formula	space group	system	method	remark	result	experiment
FeMn$_{3}$Ti$_{4}$	P4/mmm	Mg-for-Ti substitution (Mg$_{\mathrm{Ti}}$) (next to 8 Mn), on 1 of 16 sublattice sites	DFT-r2SCAN	doubtful	length of lattice vector a 3.030 angstrom; c lattice constant 12.51 angstrom; ⟨d⟩ from the doped site to its 8 NNs 2.763 angstrom; change in cell volume per atom 5.881 %	-
Sr2Bi3	C2/m	Ag substituting for Bi (9-fold site), 1 in 15	DFT-r2SCAN	-	length of lattice vector a 9.100 angstrom; b lattice parameter 9.679 angstrom; c lattice constant 4.626 angstrom; ⟨d⟩ from the doped site to its 9 NNs 3.300 angstrom; change in cell volume per atom -1.365 %	-
GaZnHf$_{4}$N$_{2}$	P-6m2	Co-for-Zn substitution (Co$_{\mathrm{Zn}}$), on 1 of 4 sublattice sites	DFT-r2SCAN	-	length of lattice vector a 3.211 angstrom; c lattice constant 13.67 angstrom; ⟨d⟩ from the doped site to its 12 NNs 2.987 angstrom; change in cell volume per atom -1.143 %	-
ScNbCo4	F-43m	Pt substituting for Co, 1 in 16	DFT-r2SCAN	-	length of lattice vector a 6.768 angstrom; ⟨d⟩ from the doped site to its 6 NNs 2.481 angstrom; change in cell volume per atom 2.277 %	-
PdBr$_{3}$	C2/m	-	r²SCAN+D3(BJ)	-	length of lattice vector a 6.501 angstrom; b lattice parameter 11.25 angstrom; c lattice constant 6.028 angstrom; density 5.427 g/cc; mean nearest-neighbour distance 2.523 angstrom; interaxial angle β in the conventional cell 106.0 °	-
Al$_{3}$NPAs	P1	Si-for-P substitution (Si$_{\mathrm{P}}$) (site 2 of 2), on 1 of 8 sublattice sites	DFT-r2SCAN	-	length of lattice vector a 3.642 angstrom; b lattice parameter 6.038 angstrom; c lattice constant 9.649 angstrom; ⟨d⟩ from the doped site to its 4 NNs 2.386 angstrom; change in cell volume per atom 0.227 %	-
OsPuB$_{4}$	Cmmm	Ru-for-Os substitution (Ru$_{\mathrm{Os}}$), on 1 of 4 sublattice sites	DFT-PBEsol	not the ground state	length of lattice vector a 7.325 angstrom; b lattice parameter 9.381 angstrom; c lattice constant 3.486 angstrom; ⟨d⟩ from the doped site to its 10 NNs 2.317 angstrom; change in cell volume per atom -0.213 %	-
PdTi$_{6}$Sb	Pm-3	-	DFT-r2SCAN	-	length of lattice vector a 5.120 angstrom; density 6.375 g/cc; mean nearest-neighbour distance 2.568 angstrom; mean Ti–neighbor distance (14 nearest neighbors) 2.976 angstrom	-
Al$_{2}$In$_{2}$P$_{3}$As	P3m1	-	DFT-r2SCAN	-	length of lattice vector a 4.048 angstrom; c lattice constant 13.34 angstrom	-
VTiZr$_{2}$Te$_{8}$	C2/m	-	r²SCAN+D3(BJ)	-	length of lattice vector a 27.09 angstrom; b lattice parameter 3.855 angstrom; c lattice constant 6.737 angstrom; density 6.346 g/cc; mean nearest-neighbour distance 2.821 angstrom; interaxial angle β in the conventional cell 104.4 °	-
ZnTi$_{2}$Sb$_{3}$	P-4m2	In-for-Zn substitution (In$_{\mathrm{Zn}}$), on 1 of 4 sublattice sites	DFT-r2SCAN	-	length of lattice vector a 3.857 angstrom; c lattice constant 8.308 angstrom; ⟨d⟩ from the doped site to its 8 NNs 2.878 angstrom; change in cell volume per atom 1.987 %	-
Sn$_{3}$Si$_{8}$C$_{3}$	Cm	Ga-for-Sn substitution (Ga$_{\mathrm{Sn}}$) (site 2 of 3), on 1 of 9 sublattice sites	DFT-PBEsol	doubtful: the cells may differ in a second way, such as a distortion that only some of them made, so their differences needn't come from the stated change	length of lattice vector a 5.895 angstrom; b lattice parameter 3.411 angstrom; c lattice constant 24.71 angstrom; average distance from the dopant site to its nearest neighbor 2.673 angstrom; change in cell volume per atom -1.208 %	-
Cu2CdSnTe4	I-42m	Co substituting for Cu, 1 in 8	DFT-r2SCAN	doubtful: the run may have ended in a false, metastable or unconverged electronic or spin state	length of lattice vector a 6.267 angstrom; c lattice constant 12.40 angstrom; ⟨d⟩ from the doped site to its 4 NNs 2.588 angstrom; change in cell volume per atom 0.646 %	-
Al$_{2}$Ga$_{2}$N$_{3}$P	Cmm2	-	DFT-r2SCAN	-	length of lattice vector a 6.610 angstrom; b lattice parameter 6.704 angstrom; c lattice constant 4.683 angstrom; density 4.263 g/cc; mean nearest-neighbour distance 1.994 angstrom; mean Ga–neighbor distance (4 nearest neighbors) 2.071 angstrom	-
Ga$_{2}$Co$_{3}$Y	P6/mmm	-	DFT-PBEsol	-	length of lattice vector a 8.846 angstrom; c lattice constant 3.777 angstrom	a = 8.819, c = 4.056 Å (diffraction)
TaFeMg$_{2}$O$_{6}$	R3	Ru-for-Fe substitution (Ru$_{\mathrm{Fe}}$), on 1 of 4 sublattice sites	DFT-r2SCAN	not the ground state	length of lattice vector a 5.142 angstrom; c lattice constant 13.91 angstrom; ⟨d⟩ from the doped site to its 3 NNs 2.041 angstrom; change in cell volume per atom 0.379 %	-
AlNi$_{5}$	Cmmm	Pt-for-Ni substitution (Pt$_{\mathrm{Ni}}$) (site 2 of 3), on 1 of 30 sublattice sites	DFT-r2SCAN	-	length of lattice vector a 3.553 angstrom; b lattice parameter 10.56 angstrom; c lattice constant 3.509 angstrom; ⟨d⟩ from the doped site to its 12 NNs 2.539 angstrom; change in cell volume per atom 1.516 %	-
D019 Co3Pt	P63/mmc	-	DFT-PBEsol	-	length of lattice vector a 5.144 angstrom; c lattice constant 4.084 angstrom	-
cubic monocalcium silicate perovskite	Pm-3m	Be-for-Si substitution (Be$_{\mathrm{Si}}$), on 1 of 7 sublattice sites	DFT-r2SCAN	-	length of lattice vector a 3.582 angstrom; ⟨d⟩ from the doped site to its 6 NNs 1.857 angstrom; change in cell volume per atom 0.954 %	-
Zn$_{4}$PdHf	P6/mmm	Li-for-Zn substitution (Li$_{\mathrm{Zn}}$), on 1 of 24 sublattice sites	DFT-r2SCAN	-	length of lattice vector a 4.284 angstrom; c lattice constant 5.719 angstrom; ⟨d⟩ from the doped site to its 11 NNs 2.783 angstrom; change in cell volume per atom -0.086 %	-
Ni2VS4	Imma	Pt substituting for Ni (4-fold site), 1 in 8	DFT-PBEsol	-	length of lattice vector a 6.463 angstrom; b lattice parameter 6.915 angstrom; c lattice constant 9.510 angstrom; ⟨d⟩ from the doped site to its 4 NNs 2.278 angstrom; change in cell volume per atom 1.516 %	-
Sn$_{4}$Pt$_{2}$Fe	P-1	-	DFT-r2SCAN	-	length of lattice vector a 4.310 angstrom; b lattice parameter 4.329 angstrom; c lattice constant 9.396 angstrom	-
A15 PbNb$_{3}$	-	-	DFT-r2SCAN	-	length of lattice vector a 5.352 angstrom; density 10.53 g/cc; mean nearest-neighbour distance 2.755 angstrom; mean Pb–neighbor distance (12 nearest neighbors) 2.992 angstrom	a = 5.333 Å (diffraction)
SiWO$_{5}$	C2/c	-	DFT-r2SCAN	-	length of lattice vector a 7.431 angstrom; b lattice parameter 7.416 angstrom; c lattice constant 7.341 angstrom	-
Cu3Au-type Mn$_{3}$Ge	-	Sn-for-Mn substitution (Sn$_{\mathrm{Mn}}$), on 1 of 24 sublattice sites	DFT-r2SCAN	-	length of lattice vector a 3.824 angstrom; ⟨d⟩ from the doped site to its 12 NNs 2.782 angstrom; change in cell volume per atom 3.117 %	-
ScGeSe	P4/nmm	-	DFT-r2SCAN	-	length of lattice vector a 3.694 angstrom; c lattice constant 8.626 angstrom	-
Ni$_{2}$CoIrSc$_{4}$	R-3m	Hf-for-Sc substitution (Hf$_{\mathrm{Sc}}$) (8-fold site), on 1 of 16 sublattice sites	DFT-r2SCAN	-	length of lattice vector a 4.467 angstrom; c lattice constant 21.86 angstrom; ⟨d⟩ from the doped site to its 8 NNs 2.705 angstrom; change in cell volume per atom 0.261 %	-
ordered Sn$_{0.5}$Ge$_{0.5}$	R3m	Al-for-Sn substitution (Al$_{\mathrm{Sn}}$) (site 1 of 4), on 1 of 16 sublattice sites	DFT-r2SCAN	-	length of lattice vector a 4.313 angstrom; c lattice constant 42.36 angstrom; ⟨d⟩ from the doped site to its 4 NNs 2.558 angstrom; change in cell volume per atom -1.291 %	-
InZnLaMg	F-43m	Ga-for-Zn substitution (Ga$_{\mathrm{Zn}}$), on 1 of 8 sublattice sites	DFT-r2SCAN	-	length of lattice vector a 7.329 angstrom; ⟨d⟩ from the doped site to its 8 NNs 3.172 angstrom	-
YbSi3	I4/mmm	-	DFT-r2SCAN	-	length of lattice vector a 7.143 angstrom; c lattice constant 10.67 angstrom	a = 7.166, c = 10.658 Å (293 K, diffraction)
ramsdellite titanium(IV) oxide	Pnma	Pt-for-Ti substitution (Pt$_{\mathrm{Ti}}$), on 1 of 8 sublattice sites	DFT-HSE06	-	length of lattice vector a 9.486 angstrom; b lattice parameter 2.967 angstrom; c lattice constant 4.857 angstrom; ⟨d⟩ from the doped site to its 6 NNs 1.999 angstrom; change in cell volume per atom 0.335 %	-
Al$_{5}$GaSb$_{6}$	R3	Cd-for-Ga substitution (Cd$_{\mathrm{Ga}}$), on 1 of 4 sublattice sites	DFT-r2SCAN	-	length of lattice vector a 7.546 angstrom; c lattice constant 21.57 angstrom; ⟨d⟩ from the doped site to its 4 NNs 2.780 angstrom; change in cell volume per atom 0.630 %	-